We ran DFT (PBE) on B2 RuAl and found that its lattice parameter a is 3.004 Å, its density ρ is 7.844 g/cm³, its nearest-neighbor distance averaged over all atoms is 2.602 Å and its mean nearest-neighbour (NN) distance of ruthenium for a coordination number of 8 is 2.602 Å. In experiments on it, a = 2.992 Å (diffraction) and the density is 7.87 g/cm³ (CsCl type (B2), theoretical density).